Simulation summary

We ran r²SCAN on TlYZnS₃ in Cmcm, orthorhombic and found that its volume is 25 Å³ per atom.
We ran r²SCAN on ZnMoN₂ in R3m, rhombohedral and found that its volume is 10 Å³ per atom.
When K₂CdSiO₄ in I4̄, tetragonal is calculated with r²SCAN, the volume is 16 Å³ per atom.
We ran r²SCAN+rVV10 on Cs₂Ge₂SiO₇ in C2/c, monoclinic and found that its volume is 17 Å³ per atom.
We ran r²SCANh on LiRh₂O₄ in P2/m, monoclinic and found that its volume is 11 Å³ per atom.
When BiTi11Ge11TaO48 in Amm2 is calculated with HSE, the volume is 10 Å³ per atom.
When CsCu2VTe4 in Ama2 is calculated with r²SCAN, the volume is 32 Å³ per atom.
We ran r²SCAN on HfSnO₄ in Amm2, orthorhombic and found that its volume is 12 Å³ per atom.
We ran r²SCAN on Nb₈Ga₃N₄ in P6̄m2, hexagonal and found that its volume is 14 Å³ per atom.
When Ca5Al2 in Ibam is calculated with r²SCAN, the volume is 32 Å³ per atom.
When KLiY₂Ge₂S₆ in P1̄, triclinic is calculated with r²SCAN+rVV10, the volume is 24 Å³ per atom.
When TlMoSe₂ in P6₃/mmc, hexagonal is calculated with r²SCAN+rVV10, the volume is 22 Å³ per atom.
We ran r²SCAN on NbWC in P3m1, trigonal and found that its volume is 13 Å³ per atom.
Experiment gives SrO2 (I4/mmm) a volume of 13.76 Å³/atom (diffraction). When SrO2 in I4/mmm is calculated with r²SCAN+rVV10, the volume is 14 Å³ per atom.
When K₂BeSiS₄ in C2/c, monoclinic is calculated with r²SCAN, the volume is 23 Å³ per atom.
When Cs2S8O25 in P-1 is calculated with r²SCAN+rVV10, the volume is 16 Å³ per atom.
Experimentally, SiSe2 (Ibam) has a volume of 28.25 Å³/atom (diffraction). When SiSe₂ in P2₁/c, monoclinic is calculated with HSE06+D3, the volume is 25 Å³ per atom.
When CuMg₄O₅ in C2/m, monoclinic is calculated with r²SCAN+U, the volume is 9 Å³ per atom.
We ran r²SCAN+rVV10 on ZnGaPS in R3m, rhombohedral and found that its volume is 20 Å³ per atom.
We ran r²SCAN0 on CsAg₇Bi₈F₃₂ in Cm, monoclinic and found that its volume is 16 Å³ per atom.
When Ta6PdTe in P21/m is calculated with r²SCAN, the volume is 19 Å³ per atom.
When Ni3Ga2Al in P-3m1 is calculated with r²SCAN, the volume is 12 Å³ per atom.
We ran r²SCAN on Sc₄Nb₄F₂₇ in P1̄, triclinic and found that its volume is 14 Å³ per atom.
We ran HSE on Zn₁₄AuHf₁₃O₄₂ in P1, triclinic and found that its volume is 12 Å³ per atom.